DFT results

| compound | space group | system | theory | computed E_g [eV] | experimental value |
|---|---|---|---|---|---|
| 2H-WSSe | P63mc | sheet, 2 layers | PBE+D3(BJ) | 1.01 | WSSe (P3m1): optical gap 1.89 eV (film, 1 layer, 4 K, reflectance contrast and photoluminescence) |
| Ca3S2Se | #187 | (11-20) face, 8.0 Å thick | HSE06@PBE | 3.17 | - |
| ZrSiC2 | P63mc | - | HSE06@PBE | 1.41 | - |
| MoGe | P6/mmm | (10-10) surface, 6.2 Å film | PBE | 0.00 | - |